At the revPBE level, monoclinic NaKH2S2 [Pm] shows a hole effective mass (harmonic mean over directions) of 1.103 m0.
According to AM05, SiGe [Pmma] (remark: without LO-TO splitting) has a top zone-centre optical mode of 479 cm-1. As measured, Si0.5Ge0.5 (diamond-type random alloy, Fd-3m) has a highest zone-centre phonon of 490 cm⁻¹ (film, 300 K, Raman scattering).
At the GFN1-xTB (tight binding) level, α-Si3N4 (biaxially strained by -1.2% in the (0001) plane) shows a strain-induced change in total energy of 3.633 meV per atom and an average in-plane stress (tensile positive) of -4.262 GPa.
At the r²SCAN+rVV10 level, rhombohedral NiPSe3 [R3] (+1.5% biaxial strain in (0001), no Poisson relaxation) shows a net magnetic moment μ of 0.0 μB per atom.
According to DFT (LDA), Al4PAs3 [Pc] (on the lattice of Ga4PAs3) has a hole effective mass (harmonic mean over directions) of 0.257 m0.
At the DFT (PBE) level, Ru [Fm-3m] shows a mean density of states in a window of roughly ±0.4 eV centred on E_F of 1.121 states/eV per atom.
At the PET-OMat-S (machine-learned potential) level, cubic Ca3AsSb [Pm-3m] (uniaxially strained by +2.4% along [110], zero transverse strain) shows a strain-induced change in total energy of 3.761 meV per atom and a σ_uniaxial (tensile > 0) of 1.523 GPa.
According to HSE06@PBE, monoclinic AlGa4AsPSb3 [Cm] ([001] axis strained uniaxially by +1.5%) has a calculated E_g (direct) of 0.687 eV.
At the DFT (PBEsol) level, trigonal CdSiMoO6 [P312] shows a bulk modulus B_0 of 141 GPa.
According to Stillinger-Weber (force field), trigonal Hg6S3SeTe2 [P3m1] has a bulk modulus B_0 of 53 GPa.
At the DFT (r2SCAN) level, orthorhombic titanium vanadium silicide (Ti3VSi8) [Amm2] (biaxially strained by -0.8% in the (001) plane) shows a mean density of states in a window of roughly ±0.4 eV centred on E_F of 0.332 states/eV per atom, a strain-induced change in total energy of 2.168 meV per atom and an average in-plane stress (tensile positive) of -3.127 GPa.
At the DFT (PBE) level, monoclinic SnGeBi4Te8 [C2/m] (biaxially strained by -2.25% in the (001) plane) shows a mean density of states in a window of roughly ±0.4 eV centred on E_F of 0.456 states/eV per atom.